Calculated properties

LDA predicts that AgCs2CuMg2Se4 [C2/m] has an atomic volume of 27.0 Å³/atom. vdW-DF3-opt2 predicts that NbWSi [Fmmm] has an atomic volume of 15.3 Å³/atom. SevenNet-l3i5 (machine-learned potential) gives BiF4Li [I4_1/amd] an atomic volume of 13.6 Å³/atom. Experiment gives BiF4Li (I41/a) a volume of 13.25 Å³/atom (diffraction). PET-OMAD-S (machine-learned potential) predicts that MoNb2Rh [Fm-3m] has an atomic volume of 16.0 Å³/atom. GGA-PBEsol predicts that CsIO6Pb [P312] (P = 5 GPa) has an atomic volume of 17.3 Å³/atom. r²SCAN predicts that ordered K0.5Rb0.5AgO2 [Amm2] (P = 7.5 GPa) has an atomic volume of 15.5 Å³/atom. rVV10 predicts that Hf2TiO6 [P-3m1] has an atomic volume of 13.4 Å³/atom. r²SCAN+SOC gives AlMgSr [P4/nmm] an atomic volume of 29.5 Å³/atom. LDA predicts that B6TaTi2 [P6/mmm] has an atomic volume of 8.4 Å³/atom. vdW-DF2 predicts that lead(II) chloride [P2_1/m] ((100) in-plane biaxial strain of +1.5%) has an atomic volume of 32.5 Å³/atom. Experiment gives unstrained PbCl2 (Pnma) a volume of 25.91 Å³/atom (diffraction). PBEsol+D3 predicts that In2Ga2AsP2Sb [P2] (at 2 GPa) has an atomic volume of 24.6 Å³/atom. HSEsol gives BiLiRb2 [Cmcm] an atomic volume of 40.0 Å³/atom. PET-OMAD-S (machine-learned potential) gives rock-salt ZrN [Fm-3m] (-3% uniaxial strain along [111]) an atomic volume of 11.7 Å³/atom. Experimentally, unstrained ZrN (Fm-3m) has a volume of 11.99 Å³/atom (diffraction). r²SCAN+rVV10 gives MgN2Zr [R-3m] an atomic volume of 11.4 Å³/atom. r²SCAN+rVV10 gives LaNiSb [P6_3/mmc] an atomic volume of 23.5 Å³/atom. HSE gives Rb4ClBr3 [Pm-3m] (-1.2% uniaxial strain along [110]) an atomic volume of 41.0 Å³/atom. PET-OMat-S (machine-learned potential) predicts that VWZr [Imma] has an atomic volume of 17.7 Å³/atom. HSE06+D3 predicts that HSe2Y [Pmn2_1] has an atomic volume of 24.8 Å³/atom. r²SCAN-L predicts that ordered Mg0.5Hg0.5Se [Pmn2_1] has an atomic volume of 25.9 Å³/atom. r²SCAN gives hexagonal GePd2 an atomic volume of 15.0 Å³/atom. rVV10 gives gamma′-gallium(II) selenide an atomic volume of 25.8 Å³/atom. Measurements on GaSe (P63/mmc) find a volume of 24.24 Å³/atom (diffraction). MS-PBEl gives CsCuS [Cmcm] an atomic volume of 39.7 Å³/atom. PET-OMAD-S (machine-learned potential) predicts that InGa5Sb6 [P3m1] has an atomic volume of 29.5 Å³/atom. PET-MAD-S 1.6 (machine-learned potential) predicts that ordered Sc0.25Al0.75N [P3m1] ((0001) in-plane biaxial strain of +0.5%) has an atomic volume of 11.4 Å³/atom. GGA-PBEsol predicts that ordered Mg0.5Cd0.25Zn0.25Se [Cm] has an atomic volume of 25.6 Å³/atom. r²SCAN predicts that CuTa2 [P2_1/m] has an atomic volume of 15.9 Å³/atom. rVV10 gives orthorhombic silicon disulfide (ε_[100] = -3%, uniaxial) an atomic volume of 24.2 Å³/atom. Experimentally, unstrained SiS2 (Ibam) has a volume of 24.65 Å³/atom (diffraction). HSE predicts that Cs3LaS6Sc2 [Cm] has an atomic volume of 28.1 Å³/atom. HISS predicts that MgPb4Se2Te3 [R3m] has an atomic volume of 30.5 Å³/atom. r²SCAN predicts that BiGa2O8Sb [Cmmm] has an atomic volume of 11.2 Å³/atom. r²SCAN predicts that AlPd6Ta [P4/mmm] has an atomic volume of 14.8 Å³/atom. LDA gives BaCdSe4Ti [P4/nbm] an atomic volume of 29.2 Å³/atom.